## tetragonal iron cobalt platinum nitride (FeCo2PtN) (space group P4/mmm)
rVV10 results
cell volume per atom: 11.4 Å3/atom

## hexagonal ScPo (space group P63/mmc)
SCAN results
cell volume per atom: 27.7 Å3/atom
experiment: volume = 26.50 Å³/atom (diffraction)

## m-HfO2
r2SCAN+D3(BJ)-ATM results
frequency of the lowest Γ-point optical mode (negative values denote imaginary frequencies): 115.9 cm⁻¹
average high-frequency dielectric constant: 4.547
zero-frequency electronic refractive index (directional average): 2.132
experiment: HfO2 (monoclinic, P21/c): refractive index = 2.01 (film, at 550 nm, spectroscopic ellipsometry); HfO2 (phase not stated): electronic permittivity = 4 (from refractive index squared)

## cubic intermetallic CuSn2 (space group Fm-3m)
MS2 results
cell volume per atom: 21.4 Å3/atom

## orthorhombic cadmium platinum tin oxide (CdPtSn2O6) (space group Cmmm), +1.5% strain along the [001] axis, no transverse cell relaxation
rVV10 results
computed VBM–CBM gap: 0.00 eV

## tetragonal lutetium scandium telluride (LuScTe) (space group P4/nmm)
rSCAN results
mean density of states in a window of roughly ±0.2 eV centred on E_F: 0.812 states/eV per atom

## trigonal CsNaPH (space group P3m1), under 3 GPa
GW (G0W0 from HSE06) results
computed VBM–CBM gap: 3.14 eV

## tetragonal copper silicide (Cu4Si) (space group I4/m)
PET-MAD-S 1.6 (machine-learned potential) results
cell volume per atom: 11.6 Å3/atom

## CaAg2Ge2 (space group I4/mmm), -2% uniaxial strain along [110]
PBEsol results
cell volume per atom: 19.7 Å3/atom
experiment: unstrained CaAg2Ge2 (I4/mmm): volume = 20.49 Å³/atom (diffraction)

## rutile RuO2, +1.5% [100] uniaxial strain
PBEsol results
cell volume per atom: 10.3 Å3/atom
experiment: unstrained RuO2 (P42/mnm): volume = 10.45 Å³/atom (diffraction)

## Be2Mg2STe3 (space group Pmm2)
PBEsol+D3(BJ) results
directionally averaged hole effective mass (harmonic mean): 0.376 m0

## orthorhombic intermetallic YPd (space group Cmcm), +2.4% [010] uniaxial strain
vdW-DF results
remark: doubtful
E(ε) − E(0): 3.211 meV per atom